Simulation summary

- MgGeO3 ilmenite, +0.5% [0001] uniaxial strain: DFT (r2SCAN) E_strain 0.150 meV/atom, σ_uniaxial (tensile > 0) 1.421 GPa
- KPbSeI (space group R3m, rhombohedral): DFT (r2SCAN) formation energy -1.18 eV atom⁻¹
- Hf3Se4Te2 (space group P-3m1, trigonal): HSE06+D3(BJ) density of electronic states g(E) within roughly 0.2 eV on either side of the Fermi level 0.092 states/eV per atom
- TiPtTe4 (space group P-3m1, trigonal): rVV10 lowest optical phonon frequency at Γ (imaginary shown as negative) 28.14 1/cm
- β-As2Te3 (space group R-3m, rhombohedral): DFT (LDA) (remark: without LO-TO splitting) maximum zone-center phonon frequency (no LO-TO splitting) 195 1/cm [observed: highest zone-centre phonon 198.3 cm⁻¹ (powder, 295 K, Raman scattering)]
- Mn2AlB2 MAB phase: MACE-MPA-0 (machine-learned potential) lowest optical phonon frequency at Γ (imaginary shown as negative) 189.7 1/cm
- HgAl2Te4 (space group P-42m, tetragonal): revTPSS theoretical bandgap energy 0.92 eV
- Ta3W2Cu (space group P4/mmm, tetragonal): DFT (r2SCAN) a 3.240 Å, c lattice constant 9.279 Å, mass density 16.61 g/cm^3, mean distance to the closest neighbouring atom 2.752 Å, mean separation ⟨d⟩ between copper and its 14 closest neighbors 2.918 Å
- RbNa2TaSe4 (space group I-42m, tetragonal): optB88-vdW theoretical bandgap energy 1.96 eV
- YLaNi4Ga2 (space group P-6m2, hexagonal): PBEsol+DMFT theoretical bandgap energy 0.00 eV
- ilmenite-type ZnGeO3 (space group R-3, rhombohedral), under biaxial strain of +2.4% in the (0001) plane, other dimensions fixed: DFT-PBEsol E_strain 17.39 meV/atom, avg. in-plane stress (+ = tension) 11.10 GPa
- CrSnO2 (space group P63/mmc, hexagonal), +0.75% equibiaxial strain in (11-20): HISS density of electronic states g(E) within roughly 0.2 eV on either side of the Fermi level 0.079 states/eV per atom, spin polarization near the Fermi level -0.97 %, largest atomic spin magnetic moment 2.663 μB, E_strain 1.144 meV/atom, avg. in-plane stress (+ = tension) 2.288 GPa
- Ruddlesden–Popper Sr4Ti3O10, under biaxial strain of +1.6% in the (110) plane, other dimensions fixed: hybrid DFT (HSE06) theoretical bandgap energy 3.23 eV [observed: Sr4Ti3O10 (I4/mmm): band gap 3.39 eV (film, 49.3 nm, in the basal plane, ellipsometry and reflectivity)]
- Ga3AlAsSb3 (space group Pmm2, orthorhombic): hybrid DFT (HSE06) mean atomic volume 27.4 Å^3/atom
- FeCo3Ni2 (space group P2/m, monoclinic): DFT (r2SCAN) formation energy -0.02 eV atom⁻¹
- CaSnO3 (space group C2/m): DFT-PBEsol lowest optical phonon frequency at Γ (imaginary shown as negative) 63.72 1/cm, average high-frequency dielectric constant 3.931, zero-frequency electronic refractive index (directional average) 1.983
- ScCoPtAg (space group Pmmm, orthorhombic): hybrid DFT (HSE06) (remark: doubtful) mean atomic volume 16.2 Å^3/atom
- hexagonal close-packed K: DFT (r2SCAN) theoretical bandgap energy 0.00 eV [observed: K (bcc, Im-3m): band gap 0 eV (a metal, no gap)]
- Cs2Li3H5 (space group C2/m): hybrid DFT (HSE06) theoretical direct gap Eg,dir 4.114 eV
- Cd2Zn2SeS3 (space group C2, monoclinic): hybrid DFT (HSE06) theoretical bandgap energy 2.34 eV
- CdMg5S4Te2 (space group P3m1, trigonal): DFT (r2SCAN) mh* (harmonic average over directions) 0.524 m0
- Ga3AlP4 (space group R3m, rhombohedral), -2.4% [0001] uniaxial strain: hybrid DFT (HSE06) theoretical bandgap energy 2.02 eV
- MgSn2S3 (space group Immm, orthorhombic): PET-OMAD-S (machine-learned potential) formation energy -0.76 eV atom⁻¹
- Cd4HgS4Te (space group Imm2, orthorhombic), +1% equibiaxial strain in (001): hybrid DFT (HSE06) theoretical bandgap energy 1.14 eV